[r2SCAN] Li2 Rb1 Se1 Te1 Tl1 (space group Pm, no. 6), superlattice with a 4 + 4 repeat: theoretical band gap = 1.7 eV
[r2SCAN+D3(BJ)] CrB-type YGe (space group Cmcm, no. 63): theoretical band gap = 0.0 eV; vs experimental value: band gap 0 eV (metallic, no gap)
[DD-RSH-CAM] Bi1 O4 Sb1 (space group I41/a, no. 88): theoretical band gap = 4.3 eV
[TM] Ag1 Au6 In1 (space group P-6m2, no. 187): theoretical band gap = 0.0 eV
[HSE12s] Co3 Ir1 (space group Imm2, no. 44): theoretical band gap = 0.0 eV
[HSE06] Br2 Cl4 Cs1 Rb1 (space group P-3m1, no. 164), superlattice with a 3 + 3 repeat: theoretical band gap = 3.8 eV
[r2SCAN+SOC] O1 Sr1 (space group P63/mmc, no. 194): theoretical band gap = 3.5 eV; vs experimental value: O1 Sr1 (NaCl type, Fm-3m): band gap 6.0 eV (approximate)
[DD-RSH-CAM] Cs1 Sb1 Te2 (space group R3m, no. 160): theoretical band gap = 1.1 eV
[MS-PBEl] Ag1 Au1 Mg2 Y4 (space group P4/nmm, no. 129), superlattice with a 2 + 2 repeat: theoretical band gap = 0.0 eV
[MVS] In1 Mg1 Zr2 (space group P4/mmm, no. 123): theoretical band gap = 0.0 eV
[PBEsol+DMFT] Fe3 Ni1 Pd2 Pt2 (space group P4/nmm, no. 129), superlattice with a 2 + 2 repeat: theoretical band gap = 0.0 eV
[HSE06] RbKBa2P2 (space group P-4m2), 2 + 2 superlattice: theoretical band gap = 1.7 eV
[HSE06] Cu2 Ge1 Ni2 Si1 Sr2 (space group P3m1, no. 156), superlattice with a 1 + 1 repeat: theoretical band gap = 0.0 eV
[r2SCAN] K2AlInSb2 (space group P21/m), 4 + 4 superlattice: theoretical band gap = 0.5 eV
[HSE06] Co1 Fe1 Hf2 Ni2 Zr2 (space group Amm2, no. 38), superlattice with a 2 + 2 repeat: theoretical band gap = 0.0 eV
[HSE06] Mg2 Pb2 Se3 Sn2 Te3 (space group Pm, no. 6), superlattice with a 1 + 1 repeat: theoretical band gap = 0.4 eV
[HSE06] ordered Mg2.5Cd2.5Y (space group Pmmm, no. 47), superlattice with a 1 + 1 repeat: theoretical band gap = 0.0 eV
[r2SCAN] InAlSe3 (space group R3m): theoretical band gap = 1.5 eV
[PBEsol] Co1 Ge1 (space group Pnma, no. 62): theoretical band gap = 0.0 eV; vs experimental value: Co1 Ge1 (P213): band gap 0 eV (metallic, no gap)
[HSE06] scheelite-type CaMoO4 (space group I41/a, no. 88): theoretical band gap = 4.9 eV; vs experimental value: band gap 4.5 eV (tetragonal scheelite, single crystal, optical absorption)
[M06-SX] Al1 Cr2 Mn3 (space group P4/mmm, no. 123): theoretical band gap = 0.0 eV
[HSE06] Cs2 La1 N4 Re1 (space group I-4, no. 82): theoretical band gap = 2.8 eV
[PBE0] Ag2ScInS4 (space group I-4), 1 + 1 superlattice: theoretical band gap = 3.3 eV
[PBEsol] Ag1 Al1 Ga1 Hg1 O4 (space group P-6m2, no. 187), superlattice with a 2 + 2 repeat: theoretical band gap = 0.0 eV